How well do first-principles methods describe Ti4Nb3Al9 (P4/mmm)?

Lattice constant a. Calculations give 5.617 Å with DFT (r2SCAN) and 5.599 Å with DFT-PBEsol. Measurements give 5.607 Å (X-ray diffraction).

Lattice constant c. Calculations give 8.182 Å with DFT (r2SCAN) and 8.138 Å with DFT-PBEsol. Measurements give 8.27 Å (X-ray diffraction).